Computed values

[HSE06] MgCu2SiS4 (Pmn21), Te substituting for Mg, 1 in 4: cell parameter a = 7.826 angstrom, lattice parameter b = 6.380 angstrom, cell length c = 6.234 angstrom, mean distance between the dopant and its 4 nearest neighbours = 2.761 angstrom, relative variation of the volume per atom = 2.536 %
[PBEsol] triclinic H8CdCuO4Cl4 (P-1, no. 2), substitutional fluorine impurity at the chlorine site (FCl) (2-fold site), substitution level 1/12: cell parameter a = 3.986 angstrom, lattice parameter b = 7.013 angstrom, cell length c = 8.271 angstrom, mean dopant–nearest-neighbour distance = 1.926 angstrom, relative variation of the volume per atom = -1.512 %
[r2SCAN+D3(BJ)] Zr2Pt2Se7Te (P3m1), Sc substituting for Zr (site 1 of 2), 1 in 6: cell parameter a = 3.805 angstrom, cell length c = 22.41 angstrom, mean distance between the dopant and its 6 nearest neighbours = 2.696 angstrom, relative variation of the volume per atom = -2.142 %
[r2SCAN] rhombohedral RuCuZn2 (R-3m, no. 166): cell parameter a = 2.689 angstrom, cell length c = 25.13 angstrom, volumetric mass density = 9.352 g cm⁻³, average nearest-neighbour interatomic distance = 2.590 angstrom, shortest interatomic distance = 2.572 angstrom
[r2SCAN] monoclinic Zr2TaWC4 (P2/m, no. 10): cell parameter a = 5.549 angstrom, lattice parameter b = 3.205 angstrom, cell length c = 5.589 angstrom
[HSE06] monoclinic Cs2TeO2F4 (C2/m, no. 12): cell parameter a = 11.08 angstrom, lattice parameter b = 6.347 angstrom, cell length c = 5.217 angstrom, volumetric mass density = 4.547 g cm⁻³, average nearest-neighbour interatomic distance = 2.174 angstrom, β (conventional cell) = 93.38 °
[r2SCAN] monoclinic Ba2OsHO6 (Cm, no. 8), substitutional rubidium impurity at the barium site (RbBa), substitution level 1/10 (remark: not the ground state): cell parameter a = 8.003 angstrom, lattice parameter b = 9.054 angstrom, cell length c = 5.498 angstrom, mean distance between the dopant and its 10 nearest neighbours = 2.966 angstrom, relative variation of the volume per atom = 0.725 %
[r2SCAN] CoAsO4 (Imma): cell parameter a = 5.624 angstrom, lattice parameter b = 5.632 angstrom, cell length c = 7.887 angstrom
[PBEsol] cubic Np3Se4 (I-43d, no. 220), substitutional phosphorus impurity at the selenium site (PSe), 12.5% P doping: cell parameter a = 8.487 angstrom, mean distance between the dopant and its 9 nearest neighbours = 2.987 angstrom, relative variation of the volume per atom = -2.030 %
[r2SCAN] rhombohedral Ag2CuAl2 (R-3m, no. 166): cell parameter a = 2.863 angstrom, cell length c = 32.53 angstrom
[r2SCAN] tetragonal La2AuGa7 (P-4m2, no. 115), substitutional copper impurity at the gold site (CuAu), substitution level 1/4: cell parameter a = 4.395 angstrom, cell length c = 10.44 angstrom, mean distance between the dopant and its 4 nearest neighbours = 2.507 angstrom, relative variation of the volume per atom = -0.893 %
[r2SCAN] tetragonal KAuSe2 (P4/mbm, no. 127): cell parameter a = 7.777 angstrom, cell length c = 3.694 angstrom; vs measured: a = 7.699, c = 3.665 Å (diffraction)
[r2SCAN] triclinic CaPdZn11 (P-1, no. 2): cell parameter a = 5.132 angstrom, lattice parameter b = 6.702 angstrom, cell length c = 6.802 angstrom
[PBEsol] trigonal HfCo3Al2 (P-3m1, no. 164), substitutional gallium impurity at the cobalt site (GaCo) (next to 4 Al and 4 Hf), substitution level 1/18: cell parameter a = 4.158 angstrom, cell length c = 10.25 angstrom, mean distance between the dopant and its 8 nearest neighbours = 2.634 angstrom, relative variation of the volume per atom = 1.387 %
[r2SCAN+D3(BJ)] trigonal SnGeSSe3 (P3m1, no. 156), substitutional indium impurity at the germanium site (InGe) (next to 6 Se), substitution level 1/6: cell parameter a = 3.682 angstrom, cell length c = 24.58 angstrom, mean distance between the dopant and its 6 nearest neighbours = 2.728 angstrom, relative variation of the volume per atom = 1.335 %
[r2SCAN] Cu3Au-type PtNi3, substitutional germanium impurity at the nickel site (GeNi), substitution level 1/24: cell parameter a = 3.632 angstrom, mean distance between the dopant and its 12 nearest neighbours = 2.592 angstrom, relative variation of the volume per atom = 0.811 %